Compound & Space group & Case & Functional & Remark & Result & experiment \\
\hline
MnCd3O4 & Pmmm & - & r²SCAN & not the ground state & calculated band gap 0.00 eV & - \\
SnGe5 & P3m1 & P = 3 GPa & SevenNet-l3i5 (machine-learned potential) & - & lowest optical phonon at the zone centre (negative if imaginary) 43.70 cm⁻¹ & - \\
rutile GeO2 & P42/mnm & +3% shear strain between [001] and [110] & HSE06 & - & calculated smallest direct gap 3.813 eV; energy relative to the unstrained cell 4.122 meV/atom; shear stress 4.749 GPa & unstrained GeO2 (rutile, P42/mnm): band gap 4.68 eV (10 K, optical absorption) \\
NaScAg2Cl6 & R3 & (0001)-plane biaxial strain: +0.75% & GGA-PBEsol & - & static dielectric constant 10.3 & - \\
InGa3P3As & R3m & - & r²SCAN & - & volume 22.2 Å³ per atom & - \\
HfGa2 & P6/mmm & - & HSE06 & - & density of states within about 0.2 eV of the Fermi level 0.123 states/eV per atom & - \\
VCuNi & P-6m2 & on the lattice of VPtNi & r²SCAN+rVV10 & - & density of states within about 0.2 eV of the Fermi level 0.853 states/eV per atom; mean Fermi velocity 2.966 10⁵ m/s; spin polarisation near the Fermi level 14.85 % & - \\
Sr2ZrSnO6 & C2/m & - & GGA-PBEsol & - & shear modulus (Hill average) 78.51 GPa; Young's modulus (Hill average) 202.1 GPa; Poisson's ratio (Hill average) 0.287; longitudinal speed of sound in a polycrystal 6.659 km/s; transverse speed of sound in a polycrystal 3.637 km/s & - \\
Cd4HgSe5 & R3m & P = 2 GPa & PBEsol0+SOC & - & calculated band gap 1.46 eV & - \\
LaIr3Ni2 & P6/mmm & - & MS-PBEl & - & density of states within about 0.2 eV of the Fermi level 0.832 states/eV per atom & - \\
SrO2 & C2/c & (001)-plane biaxial strain: -0.75% & r²SCAN & - & energy relative to the unstrained cell 0.884 meV/atom; mean in-plane stress, positive in tension -1.046 GPa & - \\
SrCd2O3 & Immm & - & HSE06 & - & calculated band gap 1.33 eV & - \\
CoAlO3 & R-3 & - & LDA & doubtful: it includes the strain energy of another functional's geometry & formation energy -2.30 eV per atom & - \\
TiTa & Imma & - & PET-OMat-S (machine-learned potential) & - & formation energy 0.09 eV per atom & - \\
MgSiF6 & Fm-3m & - & LDA & doubtful & hole mass (harmonic mean over directions) 2.573 m_e & - \\
InTaF6 & R-3 & - & r²SCAN & doubtful & hole mass (harmonic mean over directions) 1.207 m_e & - \\
CsCl-type KH & - & (001)-plane biaxial strain: -1.2% & optPBE-vdW & without LO-TO splitting & highest zone-center phonon frequency 434 cm⁻¹ & - \\
K2Al2Se3Te & C2 & - & r²SCAN & - & density 3.358 g/cm³; mean distance to the nearest neighbour 2.629 Å; lattice constant a 11.47 Å; lattice constant b 7.260 Å; lattice constant c 7.439 Å; β of the conventional cell 127.6 ° & - \\
Sn2PtS2Se4 & P3m1 & - & rVV10 & - & lowest optical phonon at the zone centre (negative if imaginary) 22.74 cm⁻¹ & - \\
CuInAu2Sn2 & R3m & on the lattice of AgInAu2Sn2 & HSEsol & - & density of states within about 0.2 eV of the Fermi level 0.282 states/eV per atom & - \\
Sc4Ru3In & P4/mmm & - & PET-OMat-S (machine-learned potential) & - & volume 17.9 Å³ per atom & - \\
CaLu2SnO6 & R3 & - & GGA-PBEsol & - & elastic constant C33 189.0 GPa; elastic constant C44 66.57 GPa; Poisson's ratio (Hill average) 0.306; longitudinal speed of sound in a polycrystal 5.541 km/s; transverse speed of sound in a polycrystal 2.929 km/s; elastic Debye temperature 410.9 K & - \\
InGa2P2As & Imm2 & - & PET-OMAD-S (machine-learned potential) & - & elastic Debye temperature 319.6 K & - \\
LaPdCo4 & Cmmm & - & GGA-PBEsol & - & formation energy -0.14 eV per atom & - \\